compound, symmetry, case, theory, remark, result, experiment
TiSn₃S₄Se₄, "R3m, #160", -, PET-OMat-S (machine-learned potential), -, C44 19.80 GPa; ω_max(Γ) of the simulation cell 313.1 1/cm, -
Co₂ZrSi₂ (cobalt zirconium silicide), "I4/mmm, #139", "(100)-oriented surface, film 3.7 angstroms in thickness", DFT (PBE), -, N(E) within ~0.2 eV of EF 0.888 states/eV per atom, -
WSSe, "P-3m1, #164", "sheet, 1-layer slab", rSCAN, doubtful: it includes the strain energy of another functional's geometry, E_f -0.74 eV atom⁻¹, -
tetragonal GeO₂(100) slab, -, film 13.3 angstroms in thickness, DFT (PBEsol), -, average nearest-neighbor distance ⟨dNN⟩ 1.864 Å; vertical distance between the film's topmost and bottommost nuclei 13.03 Å; shortest interatomic distance 1.823 Å, -
Ba-Sr-Ca compound BaSrCa₈, "P4/m, #83", -, TPSS, "doubtful: the average over energy may be far from the value at the Fermi level itself, and can even change the other way", N(E) within ~0.4 eV of EF 1.220 states/eV per atom, -
BaSeS3, P21/m, "(100) surface, 21.7 Å film", HSE06@PBE, -, computed energy gap 1.88 eV, -
TiGe3O8, P3m1, -, hybrid DFT (HSE06), -, computed energy gap 5.13 eV, -
Cs₂NbSbW₂O₁₂, "C2/m, #12", -, DFT (PBE), doubtful: it includes the strain energy of another functional's geometry, E_f -2.13 eV atom⁻¹, -
In₂GaP₂Sb(11-20) slab, "P3m1, #156", film 8.5 angstroms in thickness, DFT (r2SCAN), -, electron affinity χ 3.89 eV, -
InAs (indium arsenide), "Pa-3, #205", -, DFT (r2SCAN), -, cell volume per atom 26.1 Å³/atom, InAs (F-43m): volume 27.79 Å³/atom (diffraction)
wurtzite SiGe(11-20) slab, -, "5.9 Å slab, dangling bonds saturated with H", HSE06@PBE, -, computed Eg (direct) 3.266 eV, -
MnV₂O₆ (manganese vanadium oxide), "C2/m, #12", "point defect Vac_O[0] (site 3 of 3), pure-element reservoirs, 27-atom supercell", DFT (PBEsol), -, ΔEf 4.14 eV, -
V₂CO(11-20) slab, "R-3m, #166", film 4.4 angstroms in thickness, DFT-LDA, -, surface energy γ 2.93 J m-2, -
Pt₃Se₄Te₂(010) slab, "C2/m, #12", film 7.7 angstroms in thickness, r2SCAN+rVV10, doubtful: it includes the strain energy of another functional's geometry, surface energy γ 1.05 J m-2, -
In₂TeSe, "R3m, #160", "sheet, 1-layer slab", HSE06@PBE, doubtful, E_vac − E_VBM 5.66 eV, -
Ti₃NbCN₃, "R3m, #160", "point defect Bi_Ti (site 1 of 3), substitution level 1/12", DFT (r2SCAN), doubtful: it includes the strain energy of another functional's geometry, ΔE_sub 9.16 eV, -
Hf₇ZrCN₇, "P1, #1", "point defect O_N (site 4 of 7), substitution level 1/14", RPBE, -, N(E) within ~0.4 eV of EF 0.233 states/eV per atom, -
BP, "P6₃/mmc, #194", "sheet, 3 layers thick", rev-vdW-DF2, -, electron affinity χ 5.14 eV, -
InAlSbBi(11-20) slab, "R3m, #160", film 4.6 angstroms in thickness, SCAN, -, E_vac − E_VBM 4.93 eV, -
CuPt-ordered Ga2PAs, R3m, "neutral Ga vacancy (next to 3 As and 1 P), 28-atom cell", rSCAN, "doubtful: the moment doesn't fit the electron count, so bands are partly filled on this k-mesh", total spin moment ms of the cell 1.111 Bohr magnetons; maximum spin magnetic moment on a single atom 0.184 Bohr magnetons, -
Sc4InAl2GaN8, P2/m, -, DFT (PBEsol), -, unit-cell edge length a 5.380 Å; lattice parameter b 3.085 Å; unit cell dimension c 10.26 Å, -
LuInAl₂O₆ (lutetium indium aluminum oxide), "R3, #146", -, DFT (r2SCAN), -, cell volume per atom 10.1 Å³/atom, -
chalcopyrite MgSiN2, I-42d, "(110) surface, 9.8 Å film", DFT (PBEsol), -, electron affinity χ 2.73 eV, -
delafossite CuInO₂(10-10) slab, "R-3m, #166", film 4.8 angstroms in thickness, DFT (PBEsol), -, E_vac − EF 5.58 eV, -
α-SnO, P4/nmm, -, vdW-DF-cx, -, cell volume per atom 17.9 Å³/atom, "volume 18.13 Å³/atom (296 K, diffraction)"
wurtzite CdSe(10-10) slab, -, film 14.9 angstroms in thickness, rSCAN, -, E_vac − E_VBM 5.99 eV, CdSe (P63mc): ionisation energy 6.6 eV (photoemission threshold)
B31 RhGe, -, -, AM05, doubtful: it includes the strain energy of another functional's geometry, E_f -0.57 eV atom⁻¹, formation enthalpy -113.8 kJ/mol (direct synthesis calorimetry)
Cu3Au-type TiZn₃(111) slab, -, film 4.5 angstroms in thickness, optB86b-vdW, doubtful, N(E) within ~0.2 eV of EF 0.673 states/eV per atom, -
ZnWO₄ (zinc tungsten oxide), "P2/c, #13", "(001)-oriented surface, film 7.5 angstroms in thickness", HSE06@PBE, -, computed energy gap 4.56 eV, -
orthorhombic-I HfO₂, -, -, HSE06@PBE, -, computed energy gap 5.88 eV, "HfO2 (monoclinic, P21/c): band gap 6.0 eV (approximate)"
wurtzite GaP(10-10) slab, -, film 6.6 angstroms in thickness, rSCAN, -, surface energy γ 0.76 J m-2, "GaP (F-43m): surface energy 1.5 J/m² (single crystal, (110) face, indentation bend fracture)"
HfZrTiSe6, P3m1, "Nb substituting for Zr, 1 in 4", PBE+D3(BJ), -, unit-cell edge length a 3.620 Å; unit cell dimension c 17.93 Å; average nearest-neighbor distance at the 6-coordinate dopant site 2.615 Å; volume change per atom -1.492 %, -